Computed values

crystal  space group  system  functional  remark  result  expt.
EuCd₂As₂  P3̄m1  (0001) slab, thickness t = 21.8 Å  DFT (PBEsol)  -  largest spin moment on one atom 6.781 μB  -
GaP (gallium monophosphide)  R3̄m  -  DFT-LDA  -  lattice constant a 3.799 Å; lattice constant c 18.92 Å  -
Sb2Se3  Pnma  -  DFT-LDA  doubtful: it includes the strain energy of another functional's geometry  formation energy -0.2 eV per atom  formation enthalpy = -127.7 kJ/mol (298 K)
Cd₃SeTe₂  Imm2  (010) slab, thickness t = 6.9 Å  Stillinger-Weber (force field)  -  surface energy 0.6 J/m²  -
ordered Ta₀.₅Nb₀.₅N  Imm2  (100) slab, thickness t = 4.3 Å  SevenNet-0 (machine-learned potential)  -  surface energy 2.5 J/m²  -
Sc₂Ge₂Se₂S₃  P3m1  -  rev-vdW-DF2  -  density 4.155 g/cm³; mean distance to the nearest neighbour 2.643 Å; lattice constant a 3.821 Å; lattice constant c 15.46 Å; mean distance from Se to its 3 nearest neighbours 2.697 Å; mean distance from S to its 3 nearest neighbours 2.637 Å  -
ZrPtSi2  Pmc21  neutral Pt vacancy, 32-atom cell  DFT (PBEsol)  -  density of states within about 0.4 eV of the Fermi level 0.470 states/eV per atom  -
orthorhombic GeS  Pnma  sheet, 3 layers  rev-vdW-DF2  -  electron affinity 3.8 eV  GeS (Pnma): electron affinity = 4.11 eV (photoemission ionisation energy minus band gap)
TiNbGe₄  F222  tantalum dopant on a titanium site, 25% Ta doping  DFT (PBEsol)  -  density of states within about 0.4 eV of the Fermi level 0.372 states/eV per atom  -
WMoO6  P4mm  neutral O vacancy (next to 1 Mo), 32-atom cell  HSE06 hybrid DFT  doubtful  net spin moment of the cell 0.500 μB; largest spin moment on one atom 0.100 μB  -
Ti (titanium)  Cmmm  hafnium on a lattice site (14-fold site), biaxial ε∥ = +3% on (101̄0), 2.78% Hf  r2SCAN+D3(BJ)  -  density of states within about 0.4 eV of the Fermi level 1.012 states/eV per atom  -
Pd3Cu3In2  Pmm2  -  PET-MAD-S 1.6 (machine-learned potential)  -  bulk modulus 124 GPa  -
ordered Cd₀.₅Zn₀.₅Te  I4̄2d  -  revPBE+D3(BJ)  -  volume 31 Å³ per atom  -
FeCo2Ni  P4/mmm  (110) surface, 6.9 Å film  vdW-DF-cx  -  density of states within about 0.2 eV of the Fermi level 1.233 states/eV per atom; spin polarisation near the Fermi level -67.42 %; largest spin moment on one atom 2.879 μB  -
ZrSnS₂Se₂  P2/m  -  PBE+D3(BJ)  -  bulk modulus 36 GPa  -
LaSO  Cmce  (110) slab, thickness t = 5.4 Å  DFT (PBEsol)  -  electron affinity 1.9 eV  -